Simulation summary

At the r2SCAN level, Y2Si2O7 (Pnma) shows a volume of 13 Å³ per atom. Experiment gives Y2Si2O7 (C2/m) a volume of 12.91 Å³/atom (100 K, diffraction).